tetragonal InGa₂P₃ [I4̄m2, no. 119]
functional: PBEsol
volume: 21.8 Å³/atom

Sc6InN7 [R-3m], +2% biaxial strain in the (0001) plane, other dimensions held
functional: SevenNet-0 (machine-learned potential)
energy relative to the unstrained cell: 12.59 meV/atom
mean in-plane stress, positive in tension: 8.499 GPa

rhombohedral GeSi₆ [R3m, no. 160], (0001) plane strained biaxially by +2%
functional: GFN1-xTB (tight binding)
hole mass (harmonic mean over directions): 0.311 m_e
energy relative to the unstrained cell: 9.287 meV/atom
mean in-plane stress, positive in tension: 3.193 GPa

triclinic Bi₃AsO₇ [P1̄, no. 2]
functional: SevenNet-0+D3(BJ) (machine-learned potential)
bulk modulus: 93 GPa

orthorhombic Al₂O₃ [Pna2₁, no. 33], (001) plane strained biaxially by -2%
functional: PBEsol
volume: 8.8 Å³/atom
experiment: unstrained Al2O3 (Pna21): volume = 8.97 Å³/atom (diffraction)

Ru2NiAg [R-3m]
functional: PBEsol
density: 11.37 g/cm³
mean distance to the nearest neighbour: 2.556 Å
lattice constant a: 2.656 Å
lattice constant c: 26.44 Å
mean distance from the Ag site to its 12 nearest neighbours: 2.753 Å

YScGaN3 [I4mm]
functional: PBEsol
formation energy: -1.26 eV/atom

monoclinic ordered Mg₀.₅Cd₀.₂₅Zn₀.₂₅O [Pm, no. 6]
functional: PBE
lowest optical phonon at the zone centre (negative if imaginary): 78.07 cm⁻¹

Ni₂SiO₄ spinel, spins antiparallel between neighbouring (001) planes
functional: PBEsol
calculated band gap: 0.75 eV

Y2MoN2O2 [P-6m2], at 2.5 GPa
functional: PW91
magnetic moment: 0.14 μB/atom

trigonal Pb₃Ge₁₃ [P3m1, no. 156], at p = 1 GPa
functional: PET-OMat-S (machine-learned potential)
volume: 26.9 Å³/atom

M-YNbO₄
functional: PBE
remark: doubtful: it includes the strain energy of another functional's geometry
formation energy: -3.16 eV/atom

NaHSO4 [P21/c]
functional: r2SCAN
mean distance from the S site to its 4 nearest neighbours: 1.485 Å

ScInN2 [P4/nmm]
functional: PBE
lowest optical phonon at the zone centre (negative if imaginary): 111.6 cm⁻¹

cubic pyrochlore Pb₂Nb₂O₇, (001) plane strained biaxially by -2.4%
functional: LDA
calculated band gap: 0.98 eV

Cd5S4Se [I4/mmm]
functional: PET-OMat-S (machine-learned potential)
formation energy: -0.50 eV/atom

HfZr₂S₆, 2D sheet
functional: LDA
electron affinity: 5.52 eV

rhombohedral ordered Mg₀.₆₂₅Zn₀.₃₇₅O [R3m, no. 160]
functional: PBE
calculated smallest direct gap: 1.837 eV

antiperovskite Ca3PbO [Pm-3m], -1% uniaxial strain along [110]
functional: r2SCAN
lowest optical phonon at the zone centre (negative if imaginary): 95.82 cm⁻¹

hexagonal NiCu₃ [P6̄m2, no. 187]
functional: r2SCAN
remark: doubtful: it includes the strain energy of another functional's geometry
formation energy: 0.03 eV/atom

Mo2SSe3, sheet, +1.6% uniaxial strain along a shortest lattice vector
functional: LDA
energy relative to the unstrained cell: 2.796 meV/atom
uniaxial stress, positive in tension: 1.827 N/m

tetragonal Ca₂TiVO₆ [P4/mmm, no. 123]
functional: SCAN
magnetic moment: 0.10 μB/atom

rhombohedral GeSi₂N₄ [R3m, no. 160]
functional: LDA
electron effective mass: 0.37 m_e

Ga3AlN4 [P-43m], +1% uniaxial strain along [111]
functional: GW (G0W0 from PBEsol)
calculated band gap: 3.59 eV
experiment: Al0.25Ga0.75N (alloy): optical gap = 4.2 eV (film, nanostructure, 10 K, approximate absorption edge, waveguide layer in GaN quantum dot heterostructure, photoluminescence excitation)

anti-La2O3-type Mg₃Sb₂, (0001) plane strained biaxially by -2.25%
functional: GLLB-SC
calculated smallest direct gap: 2.275 eV

TiGeSiO6 [P2]
functional: r2SCAN
shortest distance from Si to its first shell of neighbours: 1.614 Å
longest distance from Si to its first shell of neighbours: 1.620 Å

rhombohedral ordered ScGa₀.₅Al₀.₅Se₃ [R3, no. 146]
functional: PBEsol
remark: doubtful
mean electronic relative permittivity: 10.57
long-wavelength refractive index (mean over directions): 3.251

trigonal Fe₈CoNi₃ [P3̄m1, no. 164]
functional: PBEsol
density of states within about 0.4 eV of the Fermi level: 1.315 states/eV per atom
spin polarisation near the Fermi level: -14.63 %
largest spin moment on one atom: 2.405 μB

Hf2N [P42/mnm]
functional: r2SCAN
lattice constant a: 5.314 Å
lattice constant c: 3.241 Å
density: 13.46 g/cm³
mean distance to the nearest neighbour: 2.222 Å
shortest distance from Hf to its first shell of neighbours: 2.222 Å
longest distance from Hf to its first shell of neighbours: 2.233 Å

delta-AuSn, (101̄0) plane strained biaxially by +1%
functional: PBEsol
remark: doubtful
energy relative to the unstrained cell: 0.800 meV/atom

rhombohedral HfNb₄C₅ [R3̄m, no. 166], (0001) plane strained biaxially by +2.4%
functional: PBE
energy relative to the unstrained cell: 22.61 meV/atom
mean in-plane stress, positive in tension: 12.98 GPa

CuPt-ordered GaP₀.₅As₀.₅
functional: PBEsol
volume: 21.3 Å³/atom